LuY2Ni3Sb3 (P3m1), +1% uniaxial strain along [11-20] / GGA-PBE / cell volume per atom 21.2 Å^3/atom
intermetallic Pt2CuIn (P4/mmm) / GGA-PBEsol / cell volume per atom 15.2 Å^3/atom
hafnium tin sulfide (HfSnS4) (Cmmm), +0.75% isotropic strain within the (001) plane / GGA-PBEsol / cell volume per atom 22.7 Å^3/atom
copper indium oxide (CuInO2) (P4mm) / PBE+D3(BJ) / cell volume per atom 12.2 Å^3/atom [experiment: CuInO2 (R-3m): volume 13.60 Å³/atom (diffraction)]
vanadium ruthenium oxide (VRuO4) (Cmmm) / CHGNet 0.3.0 (machine-learned potential) (remark: doubtful: it relaxed to a cell whose proportions differ from the given one's by over 8%) / cell volume per atom 10.7 Å^3/atom
L21 TaFe2Al / WC / cell volume per atom 12.6 Å^3/atom
ordered ZrSe1.5S0.5 (Cm) / r2SCAN+rVV10 / cell volume per atom 25.0 Å^3/atom
molybdenum rhenium sulfide (Mo3ReS8) (Imm2), -1% isotropic strain within the (010) plane / r2SCAN+D3(BJ) / cell volume per atom 17.6 Å^3/atom
HfZr2NbO8 (Pmm2), -1.6% uniaxial strain along [001] / GGA-PBE / cell volume per atom 11.1 Å^3/atom
FeCoNi2 (Pmm2), +1.6% biaxial strain in the (010) plane / MEAM (force field) / cell volume per atom 11.4 Å^3/atom
O7 Si1 Y2 Zr1 (Cm) / r²SCAN / cell volume per atom 14.6 Å^3/atom
In3GaO6 (R3), -1.2% biaxial strain in the (0001) plane / r2SCAN+D3(BJ) / cell volume per atom 11.7 Å^3/atom
Ge1 Pt3 Si3 Zr1 (Pm), under an applied pressure of 12 GPa / MACE-MPA-0 (machine-learned potential) / cell volume per atom 15.1 Å^3/atom
molybdenum mononitride (MoN) (P63/mmc), under an applied pressure of 8 GPa / GGA-PBE / cell volume per atom 9.9 Å^3/atom [experiment: MoN (P63mc) at ambient pressure: volume 10.01 Å³/atom (diffraction)]
ordered W0.5Mo0.5O3 (P21), +0.8% isotropic strain within the (001) plane / PET-MAD-S 1.6 (machine-learned potential) / cell volume per atom 13.8 Å^3/atom
ordered Sn0.25Si0.75C (P-43m), -3.6% strain applied along the [111] axis / GFN1-xTB (tight binding) / cell volume per atom 11.4 Å^3/atom
ordered In0.5Ga0.5P (R-3m) / GGA-PBEsol / cell volume per atom 18.4 Å^3/atom
Hf1 O6 Si1 Sn1 (P2), -1% isotropic strain within the (001) plane / MACE-MPA-0 (machine-learned potential) / cell volume per atom 20.0 Å^3/atom
ordered W0.75Mo0.25Se2 (P-6m2), -3% isotropic strain within the (0001) plane / MACE-MPA-0+D3(BJ) (machine-learned potential) / cell volume per atom 19.6 Å^3/atom
scandium yttrium nitride (Sc5YN6) (C2/m), +2% strain applied along the [100] axis / PET-OMat-S (machine-learned potential) / cell volume per atom 12.2 Å^3/atom
scandium manganese zinc oxide (ScMn3ZnO8) (P63mc) / PBE+U / cell volume per atom 11.1 Å^3/atom
iron monoaluminide (FeAl) (Pm-3m), +1% isotropic strain within the (110) plane / MACE-MPA-0 (machine-learned potential) / cell volume per atom 11.9 Å^3/atom [experiment: unstrained FeAl (Pm-3m): volume 12.32 Å³/atom (diffraction)]
intermetallic NbW2Mo (Pm), under an applied pressure of 6 GPa / MACE-MPA-0 (machine-learned potential) / cell volume per atom 16.1 Å^3/atom
intermetallic NiMo2 (P-3m1) / EAM (force field) / cell volume per atom 15.5 Å^3/atom